Formula & Space group & System & lab value & Functional & Remark & Result \\
\hline
Ca$_3$CoIn$_3$Sn$_2$ & P$\bar{6}$2m, hexagonal & neutral point defect $\mathrm{In_{Ca}}$, 27-atom cell, chemical potentials of the pure elements & - & DFT (LDA) & doubtful: it includes the strain energy of another functional's geometry & defect formation energy 1.13 eV \\
CdZn$_3$O$_4$ & R$\bar{3}$m, rhombohedral & point defect $\mathrm{Al_{Zn}}$ (site 2 of 2), x_Al = 16.7% & - & r2SCAN+D3(BJ)-ATM & doubtful & total magnetization of the cell 0.120 μ_B; maximum local spin moment 0.038 μ_B \\
Ir$_6$InAl & P4/mmm, tetragonal & point defect $\mathrm{Pd_{Ir}}$ (next to 4 In and 8 Ir), 1 of 24 replaced & - & DFT (r2SCAN) & - & substitution energy -0.56 eV \\
Y$_3$Pt$_{12}$Sn & P4/mmm, tetragonal & neutral point defect $\mathrm{Sn_{i}}$, 32-atom cell, chemical potentials of the pure elements & - & hybrid DFT (HSE06) & doubtful: it includes the strain energy of another functional's geometry & defect formation energy 2.12 eV \\
TlCoB$_2$O$_6$ & R$\bar{3}$, rhombohedral & - & - & hybrid DFT (HSE06) & - & theoretical widest DOS gap near the Fermi level E$_F$ 3.764 eV; theoretical gap between the highest occupied and lowest unoccupied levels 3.764 eV \\
Mg3BN3 & P4/mmm & C substituting for B, 1 in 8 & - & OFR2 & doubtful: it includes the strain energy of another functional's geometry & substitution energy 3.15 eV \\
In$_2$Ga$_2$Al$_2$AsSb$_5$ & P1, triclinic & - & - & DFT-PBEsol & doubtful: the gap is so narrow that the bands may be inverted & electron effective mass m* 0.02 mₑ \\
PbFCl-type lanthanum fluorosulfide & - & - & band gap = 2.71 eV (powder, diffuse reflectance) & HSE12s & - & theoretical bandgap energy 2.30 eV \\
B1 silver chloride & - & point defect $\mathrm{Co_{Ag}}$, 1 of 16 replaced & - & DFT (r2SCAN) & - & total magnetization of the cell 2.074 μ_B; maximum local spin moment 1.971 μ_B \\
B1 americium phosphide & - & (110) face, 10.0 Å slab & - & hybrid DFT (HSE06) & - & net magnetization 3.00 μ_B/atom \\
Sc$_6$Ru$_5$Ag & Immm, orthorhombic & (001) face, 13.5 Å slab & - & vdW-DF2 & doubtful: it includes the strain energy of another functional's geometry & surface formation energy 1.65 J m⁻² \\
Ni$_5$GaSe$_2$ & I4/mmm, tetragonal & isolated sheet, thickness 1 layer & - & HISS & - & theoretical bandgap energy 0.00 eV \\
SnBiSbTe$_4$ & - & point defect $\mathrm{Ge_{Bi}}$ in a sheet, 1 of 4 replaced & - & DFT-PBEsol & - & work function Φ 5.07 eV \\
Fe$_2$ZnAl & I$\bar{4}$m2, tetragonal & (100) face, 5.4 Å slab & - & DFT (r2SCAN) & doubtful & electron spin polarization in an energy window around E$_F$ -35.05 % \\
PbCd$_2$Se$_3$ & C2/c, monoclinic & (010) face, 18.5 Å slab & - & DFT-PBEsol & - & E$_{vac}$ − E$_{VBM}$ 4.56 eV \\
ferruccite (sodium tetrafluoroborate) & - & (100) face, 3.4 Å slab & - & MACE-MPA-0 (machine-learned potential) & - & surface formation energy 0.22 J m⁻² \\
YSc$_2$Al & P4mm, tetragonal & (110) face, 9.4 Å slab & - & DFT (r2SCAN) & - & mean nearest-neighbor separation 2.996 Å; film thickness (nucleus to nucleus) 7.433 Å; minimum atomic pair distance r$_{min}$ 2.867 Å \\
Sr$_2$Zn$_4$AlGe$_3$ & P$\bar{4}$m2, tetragonal & neutral point defect $\mathrm{V_{Zn}}$ (site 1 of 3), simulation box of 30 atoms & - & hybrid DFT (HSE06) & - & density of states N(E) averaged over approximately E$_F$ ± 0.4 eV 0.236 states/eV per atom \\
Na2CdSTe & P3m1 & - & - & hybrid DFT (HSE06) & - & electron effective mass m* 0.16 mₑ \\
BiRhBr$_6$ & C2, monoclinic & isolated sheet, 2-layer stack & - & HISS & - & E$_{vac}$ − E$_{VBM}$ 7.58 eV \\
BaIn$_2$Te$_4$ & I422, tetragonal & (100) face, 8.5 Å slab & - & HISS & - & electron affinity χ 3.76 eV \\
CaTiSb2 & R3m & Sc substituting for Ca, 1 in 7 & - & hybrid DFT (HSE06) & - & density of states N(E) averaged over approximately E$_F$ ± 0.4 eV 0.373 states/eV per atom \\
CuAgCd4Ga2Se8 & Pm & - & - & PET-OMAD-S+D3(BJ) (machine-learned potential) & - & V/N 24.5 Å3/atom \\
RhCo & P$\bar{3}$m1, trigonal & (10$\bar{1}$0) face, 9.0 Å slab & - & SOGGA & - & theoretical bandgap energy 0.00 eV \\